Computed values

rev-vdW-DF2 predicts that trigonal BaH₂CdO₂Cl₂ (P3m1) has a volume of 18 Å³ per atom.
DFT-r2SCAN gives tetragonal HfPbO₄ (P4̄2₁m) a volume of 13 Å³ per atom.
OFR2 gives tetragonal ZrCoNiSi₂ (I4̄m2) a volume of 13 Å³ per atom.
DFT-HSE06 predicts that marcasite-type RuN₂ (+1.5% uniaxial strain along [001]) has a volume of 9 Å³ per atom.
HSEsol+SOC gives cubic IrRhZnAl (F4̄3m) (-2.4% biaxial strain in the (110) plane) a volume of 13 Å³ per atom.
PET-OMat-S+D3(BJ) (machine-learned potential) predicts that ceria (CeO₂) (Fm3̄m) (+1.5% uniaxial strain along [001]) has a volume of 13 Å³ per atom. When unstrained CeO2 (Fm-3m) is measured, the volume is 13.20 Å³/atom (diffraction).
DFT-r2SCAN predicts that zinc-blende MgTe has a volume of 34 Å³ per atom. As measured, MgTe (P63mc) has a volume of 32.42 Å³/atom (diffraction).
optB88-vdW predicts that trigonal TiSeTe (P3̄m1) has a volume of 25 Å³ per atom.